DFT results

4H-SiC, initial space group P63mc, form 2 | DFT (LDA) | E_form -0.28 eV atom⁻¹; vs expt.: formation enthalpy = -66.6 kJ/mol (4H)
AuCu5Sn6 in P-3m1, trigonal | r²SCAN+rVV10 | electronic DOS in a window of about ±0.4 eV centered on the Fermi energy 0.307 states/eV per atom
NbVSi2 in Pmmm | DFT-PBE | lowest q = 0 optical phonon frequency ν_opt (minus sign if imaginary) -129.1 cm^-1
Ba2TiVS6 in P-3m1, trigonal | DFT (r2SCAN) | largest local spin magnetic moment μ_spin 0.574 μB
MgCl2, 2D sheet | PET-OMat-S (machine-learned potential) | in-plane ⟨Y2D⟩ 35.90 N/m
MgZnSiO4 in C2/m, monoclinic, -2% [010] uniaxial strain | DFT (r2SCAN) | strain energy 1.531 meV/atom | uniaxial stress σ (positive in tension) -2.387 GPa
D022 NbAl3 in I4/mmm, tetragonal | DFT (LDA) | lowest q = 0 optical phonon frequency ν_opt (minus sign if imaginary) 173.0 cm^-1
Li2TaNbSe6 in R3 | DFT-PBE | hole eff. mass (directional harmonic avg.) 0.446 mₑ
YCr4As2 in Pnnm, orthorhombic | DFT-PBE | magnetic moment 0.00 Bohr magnetons per atom
alpha-Ti in P6_3/mmc, hexagonal, +1.6% equibiaxial strain in (0001) | DFT-PBE (remark: without LO-TO splitting) | highest-frequency Γ mode without LO–TO splitting 193 cm^-1
KHgSb in P6_3/mmc, hexagonal | DFT-PBE | E_form -0.37 eV atom⁻¹
Ga2AlP3 in Cmc21, +0.8% biaxial strain in the (100) plane | DFT-PBEsol | mean atomic volume 20.4 Å³ per atom
InTe in Fm-3m, cubic, at 2 GPa | DFT-PBE (remark: without LO-TO splitting) | highest-frequency Γ mode without LO–TO splitting 90 cm^-1
Al2AsSb in P3m1, trigonal, -2% equibiaxial strain in (0001) | PET-OMat-S (machine-learned potential) | strain energy 8.729 meV/atom | avg. in-plane stress (+ = tension) -2.621 GPa
H2O in C222_1, orthorhombic | MACE-MPA-0+D3(BJ) (machine-learned potential) | mean atomic volume 8.5 Å³ per atom; vs expt.: volume = 8.13 Å³/atom (diffraction)
alpha-MoSi2 in I4/mmm, +0.75% biaxial strain in the (110) plane | DFT-PBE (remark: without LO-TO splitting) | highest-frequency Γ mode without LO–TO splitting 414 cm^-1; vs expt.: unstrained MoSi2 (I4/mmm): highest zone-centre phonon = 440 cm⁻¹ (Raman scattering)
NiCu2Al in P2/m, monoclinic, (001) plane strained biaxially by +1%, remaining dimensions unchanged | DFT-PBE | electronic DOS in a window of about ±0.2 eV centered on the Fermi energy 0.463 states/eV per atom | Fermi velocity averaged over the Fermi surface 5.214 10⁵ m/s | strain energy 1.986 meV/atom
Pb2Si3C2Ge3 in Imm2, orthorhombic | MS2 (remark: doubtful: it includes the strain energy of another functional's geometry) | E_form 0.42 eV atom⁻¹
AlBN2 in P-4m2, +2% biaxial strain in the (110) plane | MACE-MPA-0 (machine-learned potential) | mean atomic volume 8.3 Å³ per atom
Y2Ru2GeSi in Pmn2_1, orthorhombic, +1.5% [100] uniaxial strain | PET-OMat-S (machine-learned potential) | mean atomic volume 18.5 Å³ per atom
NaBiF6 in Fm-3m, cubic, same cell size and shape as NaSbF6 | DFT-PBEsol (remark: doubtful; without LO-TO splitting) | highest-frequency Γ mode without LO–TO splitting 587 cm^-1
Mo2SSe3 in P3m1 | PBE+D3(BJ) (remark: doubtful) | relative permittivity εr (electronic contribution, averaged over directions) 14.09 | isotropically averaged refractive index n(λ → ∞) 3.754
Mn3Fe3Sn2N2 in P-4m2, tetragonal, +1.6% equibiaxial strain in (100) | PET-OMat-S (machine-learned potential) | mean atomic volume 12.4 Å³ per atom
Pb3SnSeTe3 in P4/mmm, +1% uniaxial strain along [110] | DFT-PBE | mean atomic volume 33.7 Å³ per atom
wurtzite AlAs, -2% equibiaxial strain in (10-10) | DFT-PBEsol | c lattice constant 6.461 angstrom | volumetric mass density 3.783 g/cm³ | mean nearest-neighbour distance 2.437 angstrom | smallest first-neighbour distance of arsenic 2.437 angstrom | distance from arsenic to the furthest atom in its first coordination sphere 2.452 angstrom | ε⊥ (normal to the (10-10) plane) 1.428 %; vs expt.: unstrained AlAs (F-43m): density = 3.729 g/cm³ (300 K)
2H-WSe2, +1% equibiaxial strain in (0001) | PBE+D3(BJ) | conduction-band effective mass 0.48 mₑ
TiSSe, sheet, on the lattice of SnSSe | DFT (LDA) (remark: doubtful) | valence band maximum below the vacuum level 6.04 eV
TaTiRu2Rh2Co2 in Pmmm, orthorhombic | DFT-PBEsol | electronic DOS in a window of about ±0.2 eV centered on the Fermi energy 1.042 states/eV per atom
rock salt TiN in Fm-3m, cubic, +1.5% equibiaxial strain in (001) | PET-OMat-S (machine-learned potential) | strain energy 7.685 meV/atom | avg. in-plane stress (+ = tension) 8.179 GPa
SrI2 in Fm-3m, cubic | MACE-MPA-0 (machine-learned potential) | mean atomic volume 43.5 Å³ per atom; vs expt.: SrI2 (Pbca): volume = 41.18 Å³/atom (diffraction)
GeSi3C6 in Cm, monoclinic, -2.4% equibiaxial strain in (010) | CHGNet 0.3.0 (machine-learned potential) (remark: doubtful: it relaxed to a cell whose proportions differ from the given one's by over 8%) | strain energy 17.14 meV/atom | avg. in-plane stress (+ = tension) -12.19 GPa
Hg3ZnSSe3 in R3m | DFT-PBE (remark: doubtful) | elastic stiffness coefficient c44 12.96 GPa | Hill-averaged Poisson ratio 0.350 | polycrystalline longitudinal elastic wave velocity vl 3.125 km s⁻¹ | aggregate shear-wave velocity VS 1.501 km s⁻¹ | θD from the mean sound velocity 165.9 K